compound, space group, system, method, remark, result, lab value
Cd₂SiGeAs₄, "I-4, no. 82", -, B3LYP, -, "theoretical direct gap E_g,dir 1.125 eV", -
ilmenite-type cadmium metastannate, -, -, DFT-PBEsol, -, electron band mass 0.16 m₀, -
Cd₄CuGaO₆ (cadmium copper gallium oxide), "P2/m, no. 10", at 4.5 GPa, DFT-PBEsol, -, lattice parameter a 5.519 angstrom; b-axis length 3.204 angstrom; lattice parameter c 7.890 angstrom; mass density 8.085 g cm⁻³; average nearest-neighbour interatomic distance 2.156 angstrom; shortest Ga nearest-neighbour distance 1.940 angstrom, -
Si₃GeSn₂, "Imm2, no. 44", -, DFT-PBEsol, -, maximum first-shell Ge–neighbour separation r_max 2.608 angstrom, -
manganese diboride, "P6/mmm, no. 191", -, DFT-r2SCAN, -, DOS near E_F (about ±0.4 eV) 0.140 states/eV per atom; maximum local spin moment 2.806 μ_B, "ordered moment = 2.6 μB (for Mn, 77 K)"
SnGePCl, -, sheet, DFT-PBEsol, doubtful, hole effective mass (harmonic mean over directions) 0.485 m₀, -
silver chromium disulfide, "R3m, no. 160", "+2% biaxial strain in the (0001) plane, other dimensions held", PBE+U, -, magnetic moment 0.8 Bohr magnetons per atom, -
cuprous bromide-IV, "P4/nmm, no. 129", +1.5% biaxial strain in the (001) plane, DFT-HSE06, doubtful: the cell may not be fully relaxed, "theoretical direct gap E_g,dir 2.432 eV", unstrained CuBr (F-43m): band gap = 3.08 eV (direct)
Sc₂Cr₂O₇ (scandium chromium oxide), "I4₁/amd, no. 141", -, PBE+U, -, "theoretical lowest unoccupied minus highest occupied band energy on the Brillouin-zone sampling grid (can exceed the band gap, 0 if smaller than 0.1 eV) 0.83 eV", -
TaWMo₂Se₈ (tantalum tungsten molybdenum selenide), "Pmm2, no. 25", "+2.4% biaxial strain in the (010) plane, other dimensions held", optB88-vdW, doubtful, DOS near E_F (about ±0.4 eV) 0.263 states/eV per atom, -
hexagonal close-packed nickel, -, -, DFT (LDA), -, magnetic moment 0.6 Bohr magnetons per atom, Ni (Fm-3m): saturation moment per atom = 0.6 μB (bulk)
BaCaZr2O6, P4/mmm, -, rigid-ion Morse (force field), -, volume per atom 14 Å3/atom, -
gallium(III) phosphide, "R-3m, no. 166", -, HSE06@PBE, -, theoretical band gap E_g 1.4 eV, GaP (F-43m): band gap = 2.25 eV (p-type)
Sr2CrReO6, Fm-3m, "+1% biaxial strain in the (001) plane, other dimensions held", DFT-PBE, doubtful, DOS near E_F (about ±0.2 eV) 0.262 states/eV per atom; spin polarization P close to the Fermi level -99.98 %; maximum local spin moment 2.362 μ_B; strain energy E_s 2.618 meV per atom; avg. in-plane stress (+ = tension) 3.783 GPa, -
ordered MgSe₀.₇₅S₁.₂₅, "P1, no. 1", -, DFT-r2SCAN, -, E_form -1.0 eV atom⁻¹, -
titania (anatase), -, -, DFT-PBE, -, lattice parameter a 3.803 angstrom; lattice parameter c 9.712 angstrom; mass density 3.777 g cm⁻³; average nearest-neighbour interatomic distance 1.948 angstrom; shortest Ti nearest-neighbour distance 1.948 angstrom; maximum first-shell Ti–neighbour separation r_max 2.005 angstrom, "a = 3.782, c = 9.502 Å (anatase, single crystal, diffraction), density = 3.9 g/cm³ (anatase, theoretical density)"